First-principles data

## BrSbZn2 (P3m1, No. 156)
PBE+D3(BJ) results
volume: 29 Å³ per atom

## InTe (P63/mmc)
PET-MAD-S 1.6 (machine-learned potential) results
remark: doubtful: it includes the strain energy of another functional's geometry
formation energy: -0.4 eV per atom
experiment: InTe (I4/mcm): formation enthalpy = -71.2 kJ/mol, or -0.369 eV/atom (298.15 K, direct synthesis in a calorimetric bomb)

## strontium calcium fluoride SrCa2F6 (I4/mmm, No. 139), -2% biaxial strain in the (001) plane
r2SCAN+D3(BJ) results
lowest optical phonon at the zone centre (negative if imaginary): 111.3 cm⁻¹
mean electronic relative permittivity: 2.210
long-wavelength refractive index (mean over directions): 1.487
birefringence (extraordinary less ordinary index): 0.013

## AuCu3In2 intermetallic (P-6m2, No. 187)
PBEsol results
theoretical band gap: 0.0 eV

## ordered V2Ga0.5Al0.5B2 (Cmmm, No. 65), on the lattice of Mn4GaAlB4
PBEsol results
theoretical band gap: 0.0 eV

## scandium gallium aluminum nitride ScGa3Al2N6 (P3m1, No. 156), at 4 GPa
HSE03 results
theoretical band gap: 3.7 eV

## M'-yttrium tantalate (P2/c, No. 13), +4.5% shear strain between [010] and [100]
SevenNet-0 (machine-learned potential) results
energy relative to the unstrained cell: 4.613 meV/atom
shear stress: 2.567 GPa

## lanthanum yttrium aluminum oxide La2YAlO6 (P4/mmm, No. 123)
PBE results
density: 5.950 g/cm³
mean distance to the nearest neighbour: 2.126 Å
lattice constant a: 4.145 Å
lattice constant c: 7.957 Å
mean distance from the Y site to its 6 nearest neighbours: 2.114 Å

## PbSnO2 (Pma2), -1% biaxial strain in the (001) plane
rev-vdW-DF2 results
lattice constant a: 4.567 Å
lattice constant b: 5.508 Å
lattice constant c: 5.876 Å
density: 8.041 g/cm³
mean distance to the nearest neighbour: 2.171 Å
shortest distance from Sn to its first shell of neighbours: 2.114 Å

## zinc-blende GaP (F-43m)
PBE0 results
theoretical smallest direct gap: 3.089 eV
experiment: smallest direct gap = 2.78 eV (E0 end point of the alloy series)

## Ge2HfN8Si3 (C2, No. 5), -3% biaxial strain in the (001) plane
rSCAN results
electron effective mass: 0.47 electron masses

## L12-ordered Fe3Pt
PBEsol results
remark: doubtful
mean Fermi velocity: 3.109 10⁵ m/s